DFT results

rhombohedral Al2 La1 S6 Y1 in R32, +1.2% biaxial strain parallel to (0001) by DFT (PBEsol) -> perpendicular strain ε⊥ along the (0001) normal -1.160 %
tetragonal Ge1 O4 Ti1 in P4̄m2 by mBJ -> computed min. direct gap 3.748 eV
trigonal Co4 Fe1 Ni1 in P3m1 by SevenNet-0 (machine-learned potential) -> second-order elastic constant C44 55.07 GPa, polycrystalline Poisson's ratio ν (Hill average) 0.296, polycrystalline longitudinal sound velocity 4.885 km/s, polycrystalline transverse sound velocity 2.628 km/s, elastic-constant Debye temperature TD 394.2 K
beta-LiVAsO₅ by DFT (PBE) -> highest spin magnetic moment among all atomic sites 0.957 μ_B
trigonal ordered Ge₀.₂₅Si₀.₇₅O₂ in P321 by DFT (PBEsol) -> enthalpy of formation -2.46 eV atom⁻¹
CuWO4 in P-1, -0.5% uniaxial strain along [010] by DFT (PBE) -> volume 11.9 Å3/atom; vs experimental value: unstrained CuWO4 (P-1): volume 11.10 Å³/atom (diffraction)
rhombohedral C4 Nb1 Ta2 Ti1 in R3m, -1% biaxial strain parallel to (0001) by rev-vdW-DF2 -> mean density of states in a window of roughly ±0.2 eV centred on EF 0.303 states/eV per atom
trigonal Al1 As1 In2 Sb2 in P3m1, +2% biaxial strain parallel to (0001) by r2SCAN meta-GGA (remark: without LO-TO splitting) -> highest-frequency Γ mode without LO–TO splitting 313 cm-1
orthorhombic Co1 Fe1 Ni2 in Pmm2 by optB86b-vdW -> net spin moment 1.38 μB per atom
rhombohedral C1 Si3 in R3m, -3% [0001] uniaxial strain, lateral dimensions fixed by LDA (VWN) -> mean density of states in a window of roughly ±0.2 eV centred on EF 0.210 states/eV per atom, mean Fermi speed 7.881 10⁵ m/s
orthorhombic Cu1 Pd3 in Cmmm, -1.6% biaxial strain parallel to (001) by DFT (PBEsol) -> unit-cell parameter a 5.281 Å, unit-cell edge length b 7.542 Å, c 2.753 Å, mass density 11.59 g/cm³, mean distance to the closest neighbouring atom 2.641 Å, minimum distance from Cu to its nearest neighbors 2.641 Å
monoclinic C7 Si5 in Cm by SevenNet-0 (machine-learned potential) -> lowest optical phonon frequency at Γ (imaginary shown as negative) 197.2 cm-1
S2 Se2 Ti1 Zr1, ultrathin sheet, uniaxial ε = +1% along the shortest lattice translation by DFT (PBEsol) -> strain-induced change in total energy 0.472 meV/atom, uniaxial stress (tension positive) 0.598 N/m
orthorhombic boron nitride in Fmm2 by GW (G₀W₀@PBE) -> computed energy gap 4.92 eV; vs experimental value: BN (hexagonal, P63/mmc): band gap 6.4 eV (approximate)
orthorhombic Ge2 Hf1 O8 Si1 in Pmmm, +0.5% axial strain in the [001] direction by HSE06@PBE -> computed min. direct gap 3.451 eV
monoclinic Hf1 Mg4 O8 Sn1 in P2/m by DFT (PBE) -> computed energy gap 3.35 eV
MnP-type NiSi in Pnma, at 4.5 GPa by DFT (PBE) -> mean density of states in a window of roughly ±0.2 eV centred on EF 0.248 states/eV per atom
ZrPtS4 in P2/m, -1.6% biaxial strain in the (100) plane by PBE+D3(BJ) -> volume 19.3 Å3/atom
CdMgS2 in R3m, +1.5% biaxial strain in the (0001) plane, other dimensions held by HSE06@PBE -> computed energy gap 2.68 eV
ordered GeSe₀.₅Te₀.₅, ultrathin sheet, +0.5% in-plane biaxial strain by DFT-LDA -> electron affinity 3.87 eV
rhombohedral Fe1 Mn1 O6 Sc1 Sr1 in R3 by PET-OMat-S (machine-learned potential) (remark: without LO-TO splitting) -> highest-frequency Γ mode without LO–TO splitting 612 cm-1
A15 V3Si in Pm-3n, +1% biaxial strain in the (001) plane by DFT (PBE) -> mass density 5.726 g/cm³, mean distance to the closest neighbouring atom 2.402 Å, minimum distance from V to its nearest neighbors 2.326 Å, d_max from V to its first coordination shell 2.908 Å, perpendicular strain ε⊥ along the (001) normal -1.088 %; vs experimental value: unstrained V3Si (A15, Pm-3n): density 5.7 g/cm³
tetragonal Ba2 O6 Pb1 Sn1 in P4/mmm, -2.25% biaxial strain parallel to (001) by DFT (PBEsol) -> mean density of states in a window of roughly ±0.2 eV centred on EF 0.024 states/eV per atom, mean in-plane stress (negative in compression) -7.217 GPa
cubic aluminum arsenide in F4̄3m, keeping the AlP lattice by DFT (PBEsol) -> orientationally averaged electronic relative permittivity εr,∞ 9.076, direction-averaged n(0) 3.013, birefringence n∥ − n⊥ relative to the optic axis 0.000; vs experimental value: unstrained AlAs (zincblende, F-43m): electronic permittivity 8.16, refractive index 3.3 (wavelength between 540 and 590 nm)